{"formula": "CaRh6SiAs3", "sg": "P-6m2", "xc": "r²SCAN", "magnetic moment per atom [μB per atom]": 0.00}
{"formula": "Sc4AlN3", "sg": "P63/mmc, hexagonal", "xc": "r2SCAN+rVV10", "average volume per atom [Å³ per atom]": 13.7}
{"formula": "CuZr4Te8", "sg": "F-43m, cubic", "xc": "r²SCAN", "ρ [g cm⁻³]": 6.08, "energy relative to competing phases [meV atom⁻¹]": 35, "cohesive energy of the solid [eV atom⁻¹]": 4.40, "DOS(E_F) [per eV per atom]": 0.36}
{"formula": "Tl2CdGeTe4", "sg": "I-42m, tetragonal", "xc": "HSE", "computed band gap [eV]": 0.98}
{"formula": "Zr5N2", "sg": "C2/c, monoclinic", "xc": "r²SCAN", "magnetic moment per atom [μB per atom]": 0.00}
{"formula": "Hg2GeTe4", "sg": "I-42m, tetragonal", "xc": "HSE", "computed minimum direct band gap [eV]": 1.15, "computed electronic band gap E_g with SOC included [eV]": 0.82, "observed": "Hg2GeTe4 (I-4): band gap 0.4 eV (polycrystal, Goldsmid-Sharp estimate from the measured Seebeck maximum)"}
{"formula": "chalcopyrite silver aluminium diselenide", "case": "wavelength: 589", "xc": "HSE", "HSE06 refractive index at 589 nm": 2.53, "HSE06 birefringence at 589 nm": 0.038}
{"formula": "BaAu3Si", "sg": "I4mm, tetragonal", "case": "(1 1 2) surface", "xc": "r²SCAN", "remark": "on the Si side of (112), O next to Ba, H to Ba and Si", "r2SCAN activation energy for dissociation of adsorbed H2O [eV]": 0.80, "kinetic barrier to dissociative adsorption of H2O gas with the r2SCAN meta-GGA [eV]": 0.04, "DFT-r2SCAN transition-state energy for bond cleavage in H2O [eV]": 0.04}